DFT results

According to PET-MAD-S 1.6 (machine-learned potential), InAl2PAs2 in I-4m2 (remark: without LO-TO splitting) has a highest zone-center phonon frequency of 402 cm-1.
At the GGA-PBEsol level, Pb2AlNbO6 in I4/m (remark: without LO-TO splitting) shows a highest zone-center phonon frequency of 804 cm-1.
At the r²SCAN level, As2 Cd1 Sn2 in R-3m, #166 (+1.5% shear, axes [11-20] and [1-100]) (remark: without LO-TO splitting) shows a highest zone-center phonon frequency of 184 cm-1.
At the r²SCAN level, Cr1 Mo1 Ta4 Ti4 in P-1, #2 ((001) in-plane biaxial strain of -3.6%) (remark: without LO-TO splitting) shows a highest zone-center phonon frequency of 264 cm-1.
According to r²SCAN, Ba1 N2 in I4/mmm, #139 (remark: without LO-TO splitting) has a highest zone-center phonon frequency of 1607 cm-1.
At the r²SCAN level, epsilon-Fe (+0.75% shear, axes [0001] and [1-100]) (remark: without LO-TO splitting) shows a highest zone-center phonon frequency of 338 cm-1.
According to rev-vdW-DF2, kawazulite (Bi$_2$Te$_2$Se) (remark: without LO-TO splitting) has a highest zone-center phonon frequency of 145 cm-1. Experiment gives it a highest zone-centre phonon of 157.7 cm⁻¹ (8 K, Raman scattering).
According to HSE06, Cd1 Mg1 Te7 Zn5 in R3m, #160 (remark: without LO-TO splitting) has a highest zone-center phonon frequency of 286 cm-1.
According to r²SCAN+D3(BJ), Br5 Ca2 Cd1 I1 in Cm, #8 (+1.2% [010] uniaxial strain) (remark: without LO-TO splitting) has a highest zone-center phonon frequency of 235 cm-1.
According to MACE-MPA-0 (machine-learned potential), Hf4 O2 S1 Zn1 in P-6m2, #187 (remark: without LO-TO splitting) has a highest zone-center phonon frequency of 317 cm-1.
According to HSE06, Ge1 Sc3 Se2 in Immm, #71 (remark: without LO-TO splitting) has a highest zone-center phonon frequency of 262 cm-1.
According to HSE06, Mo1 Pt1 Ti2 in Fm-3m, #225 (at the lattice parameters of Hf$_2$MoPt) (remark: without LO-TO splitting) has a highest zone-center phonon frequency of 199 cm-1.
At the r²SCAN level, Ni1 Pt1 Ti2 in P4mm, #99 (remark: without LO-TO splitting) shows a highest zone-center phonon frequency of 262 cm-1.
At the MACE-MPA-0 (machine-learned potential) level, Al5 Mo1 Ti2 in Pmmm, #47 (remark: without LO-TO splitting) shows a highest zone-center phonon frequency of 331 cm-1.
At the rev-vdW-DF2 level, As4 Pb3 in P-43m, #215 (remark: without LO-TO splitting) shows a highest zone-center phonon frequency of 167 cm-1.
At the SevenNet-0 (machine-learned potential) level, Co1 Hf1 Ni1 Ti1 in Amm2, #38 (at the lattice parameters of HfZrCoNi) (remark: without LO-TO splitting) shows a highest zone-center phonon frequency of 192 cm-1.
According to PET-OMat-S (machine-learned potential), SrCa2Ag in P4mm (remark: without LO-TO splitting) has a highest zone-center phonon frequency of 143 cm-1.
According to HSE06+D3(BJ), I1 Sb1 Zn1 in Cmcm, #63 (remark: without LO-TO splitting) has a highest zone-center phonon frequency of 234 cm-1.
According to HSE06, Mg3Nb2O8 in C2/m (-4.5% uniaxial strain along [001]) (remark: without LO-TO splitting) has a highest zone-center phonon frequency of 881 cm-1.
According to GGA-PBEsol, Li3 Nb1 Se2 Te2 in Cmm2, #35 (remark: without LO-TO splitting) has a highest zone-center phonon frequency of 401 cm-1.
According to r²SCAN, Br1 Lu3 O4 in P4/mmm, #123 (remark: without LO-TO splitting) has a highest zone-center phonon frequency of 573 cm-1.
According to SevenNet-0 (machine-learned potential), CaZnSi2N4 in I-4 (remark: without LO-TO splitting) has a highest zone-center phonon frequency of 841 cm-1.
According to PET-OMat-S (machine-learned potential), Al2 Cu1 Pt3 in P3m1, #156 (at the lattice parameters of Ag$_3$CuAl$_2$) (remark: without LO-TO splitting) has a highest zone-center phonon frequency of 313 cm-1.
According to r²SCAN, MoCo2 in Cmcm (at 20 GPa) (remark: without LO-TO splitting) has a highest zone-center phonon frequency of 333 cm-1.
At the r²SCAN level, Ca1 F6 Na1 Rb2 in Fm-3m, #225 (at 3 GPa) (remark: without LO-TO splitting) shows a highest zone-center phonon frequency of 453 cm-1.
According to GGA-PBEsol, Hg1 Mg3 S4 in P-43m, #215 (remark: without LO-TO splitting) has a highest zone-center phonon frequency of 345 cm-1.
According to GGA-PBEsol, B3GaSb4 in P3m1 (remark: without LO-TO splitting) has a highest zone-center phonon frequency of 584 cm-1.
According to r²SCAN, Cd1 In1 Pt2 in Pmm2, #25 (remark: without LO-TO splitting) has a highest zone-center phonon frequency of 171 cm-1.
According to r²SCAN, Ge3 Si6 Sn1 in Imm2, #44 (remark: without LO-TO splitting) has a highest zone-center phonon frequency of 482 cm-1.
According to LDA, Br6 Hf1 Li2 in P-31m, #162 (remark: without LO-TO splitting) has a highest zone-center phonon frequency of 292 cm-1.
At the r²SCAN level, O1 Sr1 in P6$_3$mc, #186 (remark: without LO-TO splitting) shows a highest zone-center phonon frequency of 450 cm-1. As measured, O1 Sr1 (Fm-3m) has a highest zone-centre phonon of 227 cm⁻¹ (infrared dielectric response).
According to PET-OMAD-S (machine-learned potential), Ba1 Ca3 Ge4 Zn4 in C2/m, #12 (-0.8% [001] uniaxial strain) (remark: without LO-TO splitting) has a highest zone-center phonon frequency of 239 cm-1.